DFT (r2SCAN) gives FeNi5 in P4/mmm (+2% biaxial strain in the (001) plane) a DOS near EF (about ±0.2 eV) of 0.985 states/eV per atom, a spin polarization ratio near the Fermi energy of -69.43 % and a largest atomic spin magnetic moment of 2.906 μ_B.
rSCAN gives rock-salt yttrium monotelluride in Fm-3m, no. 225 an atomic volume of 29.2 Å³/atom. In experiments on YTe (Fm-3m), the volume is 28.30 Å³/atom (diffraction).
HISS gives UMn2Ge2 in I4/mmm (+1.2% biaxial strain in the (001) plane) a computed bandgap energy of 0.00 eV. Measurements on unstrained UMn2Ge2 (I4/mmm) find a band gap of 0 eV (a metal, no gap).
HSE12s predicts that Mo4TaN4 in I4/m, no. 87 has a computed bandgap energy of 0.00 eV.
HSE06+BSE predicts that C3H3BrO2 in Cmc21 (at 4 GPa) has a median optical transition energy of 7.792 eV.
M08-SO gives In5AlP5Sb in Pmm2, no. 25 (+2% uniaxial strain along [100]) a computed bandgap energy of 2.37 eV.
PBE0 gives ordered Rb0.5Na2.5As in Immm, no. 71 (+1% biaxial strain in the (010) plane, other dimensions held) a computed Eg (direct) of 0.918 eV.
DFT-PBEsol gives Ca2ZnSn2 in C2/m, no. 12 a ΔHf of -0.59 eV/atom.
DFT (r2SCAN) predicts that Hf6NO in P-3 (-1% biaxial strain in the (0001) plane) has an atomic volume of 17.0 Å³/atom.
DFT-PBEsol gives Cd3Zn5S4Se4 in P3m1 (at 6 GPa) a harmonic average of the effective mass of holes over crystal directions of 0.354 m_0.
QSGW gives MgSc2SnO6 in R3, no. 146 a computed bandgap energy of 6.93 eV.
DFT-PBEsol predicts that PbGaF5 in C2/c, no. 15 has an absorption edge at α = 10 μm⁻¹ of 5.146 eV, a reflectance at 589 nm of 6.553 %, a RI at 589 nm of 1.688, an imaginary part of the refractive index at 589 nm of 0.000, a RI at 193 nm of 2.043 and an imaginary part of the refractive index at 193 nm of 0.463.